Computed values

1. CrRu2 (Pnma): DFT-PBEsol V/N 13 Å³ per atom
2. Ga2WHf2 (P4/mbm, tetragonal): DFT-PBEsol V/N 17 Å³ per atom
3. GaPt2Sc3 (Immm, orthorhombic): MACE-MPA-0 (machine-learned potential) V/N 19 Å³ per atom
4. VInO4-III: DFT (r2SCAN) V/N 14 Å³ per atom [experiment: volume 13.53 Å³/atom (diffraction)]
5. SiC (Cm, monoclinic): DFT-PBEsol V/N 11 Å³ per atom [experiment: SiC (R3m): volume 10.35 Å³/atom (diffraction)]
6. AlRu2La2 (C2/c, monoclinic): MACE-MPA-0 (machine-learned potential) V/N 22 Å³ per atom
7. Sc3AsS2 (C2/m, monoclinic): BEEF-vdW V/N 19 Å³ per atom
8. MgLiCl2Br (P2_1/m, monoclinic): DFT-PBEsol V/N 22 Å³ per atom
9. Pd2La2Si3Ge (Amm2, orthorhombic): PET-OMat-S (machine-learned potential) V/N 20 Å³ per atom
10. Tl2GeF6 (P-3m1, trigonal): DFT-PBEsol V/N 16 Å³ per atom
11. Rh2CoSe4 (Fd-3m, cubic): DFT (r2SCAN) V/N 18 Å³ per atom
12. Ti4Mo3 (R-3m): EAM (force field) V/N 17 Å³ per atom
13. Lu2Cu2In (P4/mbm): DFT-PBEsol V/N 19 Å³ per atom
14. Sn2PtS4Se2 (Cm): r2SCAN+D3(BJ) V/N 23 Å³ per atom
15. La3AuGa2 (P4/mmm): DFT (r2SCAN) V/N 27 Å³ per atom
16. Zr4Te3Se (Pm, monoclinic): mBEEF V/N 23 Å³ per atom
17. HgCd5Te6 (P31m, trigonal): Stillinger-Weber (force field) V/N 34 Å³ per atom
18. ZrHf5Pb2O14 (Pm, monoclinic): DFT-PBEsol V/N 14 Å³ per atom
19. Ta6FeAlGa (P-6): DFT-PBEsol V/N 16 Å³ per atom
20. WCo2Si2 (I4/mmm, tetragonal): MACE-MPA-0 (machine-learned potential) V/N 12 Å³ per atom
21. RbAuC2 (P4/mmm): hybrid DFT (HSE06) V/N 27 Å³ per atom
22. Ni2Ba2Si3Ge (Pm, monoclinic): hybrid DFT (HSE06) V/N 21 Å³ per atom
23. PtIrSi (F-43m, cubic): DFT-PBEsol V/N 15 Å³ per atom
24. Sn8PdAgNi4 (C2/m, monoclinic): MACE-MPA-0 (machine-learned potential) V/N 20 Å³ per atom